Calculated properties

formula; space group; system; measured; theory; remark; result
Mg2AlTaO6; Fm-3m; -; -; r²SCAN; -; calculated min. direct gap 2.473 eV
chalcopyrite CdGeP2; I-42d; (001) biaxial strain, ε = -0.5%; -; SCAN+rVV10; -; "elastic strain energy 0.415 meV atom⁻¹; ⟨σ∥⟩ (tension positive) -0.552 GPa"
WVSi2; P4mm; -; -; r²SCAN; -; "calculated density 9.044 g/cm³; average nearest-neighbor distance 2.564 angstrom; lattice parameter a 3.160 angstrom; c 5.349 angstrom; ⟨dNN⟩ (V site, 14-fold coordination) 2.781 angstrom"
MoRu4Al3; P4/mmm; -; -; PET-OMat-S (machine-learned potential); -; lowest zone-center optical phonon frequency (negative if imaginary) 141.2 cm^-1
In6P4SbAs; Cm; (010) biaxial strain, ε = +1.5%; -; HSE06; -; mean atomic volume 28.2 Å³ per atom
HfTiGe; Ima2; -; -; LDA; -; "DOS near EF (about ±0.4 eV) 0.575 states/eV per atom; E_mix (ref. Hf2Ge and Ti2Ge, both I4/mcm) 26.69 meV atom⁻¹"
WVSiGe3; Amm2; -; -; PET-OMat-S (machine-learned potential); -; lowest zone-center optical phonon frequency (negative if imaginary) 129.1 cm^-1
HfLi2; P6/mmm; -; -; PET-MAD-S 1.6 (machine-learned potential); without LO-TO splitting; maximum zone-center phonon frequency (no LO-TO splitting) 406 cm^-1
Y2Pt3Si; R-3m; -; -; HSE06; -; formation energy from the elements -1.28 eV per atom
CuGaC4N4; P-43m; -0.75% [111] uniaxial strain; -; GGA-PBEsol; -; "lowest zone-center optical phonon frequency (negative if imaginary) 70.18 cm^-1; orientationally averaged electronic relative permittivity εr,∞ 2.905; directionally averaged long-wavelength refractive index 1.704; optical anisotropy Δn (ne − no) -0.007"
HgO; R3m; -; HgO (Imm2): volume = 16.13 Å³/atom (diffraction); HSE06; -; mean atomic volume 17.6 Å³ per atom
MgCd2HgS4; Amm2; -; -; r²SCAN; -; calculated electronic band gap 1.28 eV